DFT results

SbAl (space group No. 141), lattice fixed to that of TiAl; PBE; electronic density of states near the Fermi level (within about 0.2 eV): 0.415 states/eV per atom; mean carrier speed at the Fermi energy: 12.37 10⁵ m/s; direction-averaged Drude plasma frequency: 11.85 eV; free-carrier plasma energy in the ab plane: 10.94 eV; bare c-axis plasma frequency ω_p,c: 13.49 eV; orientation-averaged ρλ product: 5.321 10⁻¹⁶ Ω m²
CuAuO2 (space group No. 166), lattice fixed to that of CuInO2; RPBE; electronic density of states near the Fermi level (within about 0.2 eV): 0.730 states/eV per atom; mean carrier speed at the Fermi energy: 2.220 10⁵ m/s
FeWSn2 (space group No. 4), +1.6% (010) biaxial strain; PBE; electronic density of states near the Fermi level (within about 0.2 eV): 0.775 states/eV per atom; near-E_F spin polarization: -45.48 %; highest spin moment of any atom: 2.204 Bohr magnetons; ΔE vs. the undeformed cell: 5.312 meV per atom; average in-plane stress (tensile positive): 2.839 GPa
Cu2TlSe2 (space group No. 139), +1.2% (100) biaxial strain; PW91; electronic density of states near the Fermi level (within about 0.2 eV): 0.450 states/eV per atom
NbMoN2 (space group No. 187), 2.5 GPa; r2SCAN+rVV10; electronic density of states near the Fermi level (within about 0.2 eV): 0.431 states/eV per atom; mean carrier speed at the Fermi energy: 5.001 10⁵ m/s
Ti2HfCN2 (space group No. 44), +0.5% uniaxial deformation along [100]; LDA (VWN); electronic density of states near the Fermi level (within about 0.2 eV): 0.364 states/eV per atom
PdFe (space group Pm-3m), on the lattice of CoFe; PBE; electronic density of states near the Fermi level (within about 0.2 eV): 1.185 states/eV per atom; mean carrier speed at the Fermi energy: 3.324 10⁵ m/s; near-E_F spin polarization: -83.63 %; highest spin moment of any atom: 2.967 Bohr magnetons; vs observed: unstrained PdFe (P4/mmm): ordered moment 3.01 μB (powder, for Fe, neutron diffraction at room temperature)
AgGaSSe (space group No. 160); PBEsol; electronic density of states near the Fermi level (within about 0.2 eV): 0.812 states/eV per atom; mean carrier speed at the Fermi energy: 3.599 10⁵ m/s
WReSe2Te2 (space group P3m1); PBE+D3(BJ); electronic density of states near the Fermi level (within about 0.2 eV): 0.515 states/eV per atom
Ti2CrPt (space group Fm-3m); LDA (VWN) (remark: doubtful); electronic density of states near the Fermi level (within about 0.2 eV): 0.338 states/eV per atom
PbSnSe3, sheet, +2.4% uniaxial strain in its plane, at right angles to a shortest lattice vector, other dimensions held; rev-vdW-DF2; electronic density of states near the Fermi level (within about 0.2 eV): 0.379 states/eV per atom; ΔE vs. the undeformed cell: 2.515 meV per atom; uniaxial membrane stress (negative in compression): 1.201 N/m
Ti3VSi4 (space group No. 6); LDA; electronic density of states near the Fermi level (within about 0.2 eV): 0.541 states/eV per atom
Hf2ZrC3 (space group No. 139); LDA; electronic density of states near the Fermi level (within about 0.2 eV): 0.141 states/eV per atom
rutile NbO2 (space group P42/mnm); PW91; electronic density of states near the Fermi level (within about 0.2 eV): 0.506 states/eV per atom
Ru3Ir2Co (space group No. 164), +1.5% uniaxial deformation along [0001]; PBE; electronic density of states near the Fermi level (within about 0.2 eV): 1.066 states/eV per atom; near-E_F spin polarization: -9.28 %; highest spin moment of any atom: 1.359 Bohr magnetons
NbPbS2 (space group P63/mmc); PBEsol (remark: doubtful); electronic density of states near the Fermi level (within about 0.2 eV): 0.345 states/eV per atom